Calculated properties

Al₄SbAs₃ (P4̄3m, no. 215)
functional: DFT (r2SCAN)
incompressibility: 70 GPa

Cs2Sn2Cl3Br3 (P4mm)
functional: DFT (LDA)
directionally averaged hole effective mass (harmonic mean): 0.148 m₀

PtSn₄ (Ccce, no. 68)
functional: DFT (PBE)
near-Fermi-level density of states (DOS, window half-width ≈ 0.2 eV): 0.343 states/eV per atom

tin disulfide, two-dimensional crystal
functional: DFT (PBEsol)
E_form: -0.44 eV/atom

B1 aluminum nitride
functional: HSEsol
theoretical E_g (direct): 7.338 eV
experiment: AlN (F-43m): smallest direct gap = 5.93 eV (film, spectroscopic ellipsometry)

beta-Ge3N4 (P63/m)
functional: DFT (PBEsol)
electron effective mass m*: 0.24 m₀

HfO2 (P42/nmc)
functional: HSE06@PBE
theoretical band-gap energy: 6.48 eV
experiment: HfO2 (amorphous): band gap = 5.7 eV (electron energy loss spectroscopy)

SnZr₂TeS₂Se₃, two-dimensional crystal
functional: DFT (PBE)
near-Fermi-level density of states (DOS, window half-width ≈ 0.2 eV): 0.212 states/eV per atom

lanthanum tantalate (P4̄m2, no. 115)
functional: GW (G0W0 from PBE)
theoretical E_g (direct): 3.941 eV

Mg₃ZnS₃Se (Pmm2, no. 25), ε_biax = -3% in the (001) plane
functional: GLLB-SC
remark: doubtful
directionally averaged hole effective mass (harmonic mean): 0.887 m₀

Ga3As2Sb (Imm2), on the lattice of In3As2Sb
functional: DFT (PBE)
remark: doubtful
arithmetic mean of the Voigt and Reuss shear moduli: 23.74 GPa
VRH-averaged elastic modulus E: 47.67 GPa
isotropic Poisson ratio (VRH): 0.004
polycrystalline longitudinal sound velocity: 3.376 km s⁻¹
v_t (polycrystal): 2.383 km s⁻¹
θ_D^el: 242.8 K

PbSc₂SnO₆ (P4/mmm, no. 123)
functional: PET-OMat-S (machine-learned potential)
remark: without LO-TO splitting
highest phonon wavenumber at q = 0 (without LO–TO splitting): 655 cm^-1

Al₃PAsSb (P3m1, no. 156)
functional: DFT (PBEsol)
remark: doubtful
relative permittivity ε_r (electronic contribution, averaged over directions): 10.16
polarization-averaged long-wavelength refractive index: 3.187

Nb₄N (Pm3̄m, no. 221)
functional: WC
near-Fermi-level density of states (DOS, window half-width ≈ 0.2 eV): 0.961 states/eV per atom

ScInGaN₃ (P3m1, no. 156), (101̄0) biaxial strain, ε_∥ = -2.4%, ε_⊥ = 0
functional: DFT (PBEsol)
⟨d_NN⟩: 2.159 Å
minimum first-shell coordination distance d_min of In: 2.248 Å
longest In bond length in the first coordination shell: 2.271 Å

aluminum tantalate (Pbcn, no. 60), uniaxial [010] strain of +2%
functional: DFT (PBEsol)
remark: doubtful
directionally averaged hole effective mass (harmonic mean): 0.916 m₀

Li₉Ge₄ (P6₃/mmc, no. 194)
functional: PET-MAD-S 1.6 (machine-learned potential)
elastic stiffness constant C44: 21.44 GPa

CoPt₃Si₈ (Cmmm, no. 65), uniaxial [001] strain of +3%
functional: DFT (PBE)
near-Fermi-level density of states (DOS, window half-width ≈ 0.4 eV): 0.207 states/eV per atom
uniaxial stress σ (positive in tension): 3.431 GPa

GaAlAs2 (Cm), -0.8% uniaxial strain along [100]
functional: DFT (PBEsol)
electron effective mass m*: 0.07 m₀

SnGe2SiO8 (Imm2)
functional: DFT (PBE)
remark: doubtful: it includes the strain energy of another functional's geometry
E_form: -1.77 eV/atom

Ga₂SeS (P3m1, no. 156), ordered P3m1 structure with 33% unlike-atom pairs
functional: PBE+D3(BJ)
cell volume per atom: 23.1 Å3/atom

Ga₂AlSb₃ (P3m1, no. 156), ε_biax = +0.8% in the (0001) plane
functional: PET-OMAD-S (machine-learned potential)
cell volume per atom: 29.1 Å3/atom

MnP-type IrSi (Pnma), at 7.5 GPa
functional: MS2
near-Fermi-level density of states (DOS, window half-width ≈ 0.2 eV): 0.349 states/eV per atom

La2NiMnS6 (Fm-3m), at 7.5 GPa
functional: DFT (PBE)
net magnetization: 0.34 μ_B/atom